Computed values

Task: estimate the r2SCAN-L result for ZrSiO4 (I41/amd) (+2% biaxial strain in the (110) plane).
Answer: theoretical smallest direct gap 4.909 eV

Task: estimate the DFT-HSE06 result for Sn<sub>2</sub>Pb<sub>3</sub>SeTe<sub>4</sub> (#107) (under 1.5 GPa pressure).
Answer: theoretical smallest direct gap 0.336 eV

Q: What does B1WC give for AlGa<sub>3</sub>N<sub>4</sub> (#121) (uniaxial strain ε = -3% along [001])?
A: The theoretical smallest direct gap is 3.498 eV.
Measurements on AlGa3N4 (alloy, P63mc) find a band gap of 3.95 eV (film, 106 nm, 300 K, spectroscopic ellipsometry).

Task: estimate the r2SCAN-L result for GaInAsP (#115) (uniaxial strain ε = -0.75% along [001]).
Answer: theoretical smallest direct gap 0.638 eV

Task: estimate the mBEEF result for Pb<sub>3</sub>SrS<sub>4</sub> (#166) (+1% [1-100] uniaxial strain, lateral dimensions fixed).
Answer: theoretical smallest direct gap 1.452 eV

Q: What does DFT-PBEsol give for NaAlTe2 (P-3m1)?
A: The theoretical smallest direct gap is 1.182 eV.

Q: What does rev-vdW-DF2 give for Zn<sub>4</sub>MgSe<sub>2</sub>Te<sub>3</sub> (#160) (uniaxial strain ε = +2% along [1-100])?
A: The theoretical smallest direct gap is 0.411 eV.

Task: estimate the MN15 result for Mg<sub>2</sub>CaNSb (#123).
Answer: theoretical smallest direct gap 2.284 eV and median energy of the optical transitions 5.689 eV

Q: What does SCAN0 give for GeTiO4 (Pmma) (on the lattice of HfTiO4)?
A: The theoretical smallest direct gap is 4.734 eV.

Task: estimate the DFT-HSE06 result for Ba2HfZrO6 (Fm-3m) (-3% biaxial strain in the (001) plane, other dimensions held).
Answer: theoretical smallest direct gap 4.972 eV, energy relative to the unstrained cell 39.65 meV/atom and mean in-plane stress, positive in tension -15.30 GPa

Q: What does DFT-HSE06 give for Co<sub>2</sub>SbAsTe<sub>2</sub> (#4)?
A: The theoretical smallest direct gap is 0.969 eV.

Task: estimate the DD-RSH-CAM result for NaBrF<sub>2</sub> (#194).
Answer: theoretical smallest direct gap 6.070 eV

Task: estimate the DD-RSH-CAM result for MgSiO<sub>3</sub> (#155) (under 8 GPa pressure).
Answer: theoretical smallest direct gap 9.886 eV
Experimentally, MgSiO3 (enstatite, Pbca) at ambient pressure has a band gap of 8.8 eV (300 K, normal-incidence specular reflectance).

Task: estimate the DFT-PBEsol result for PbAuCl<sub>3</sub> (#6).
Answer: theoretical smallest direct gap 3.189 eV

Q: What does DFT (LDA) give for SnS (#36) (under 2 GPa pressure)?
A: The theoretical smallest direct gap is 0.819 eV.
In experiments on SnS (alpha-SnS, orthorhombic Pnma) at ambient pressure, the smallest direct gap is 1.3 eV (single crystal, 300 K, spectroscopic ellipsometry).

Q: What does DFT-HSE06 give for Zn<sub>3</sub>Mg<sub>3</sub>Se<sub>5</sub>Te (#156)?
A: The theoretical smallest direct gap is 1.731 eV and the hole mass (harmonic mean over directions) is 0.358 m_e.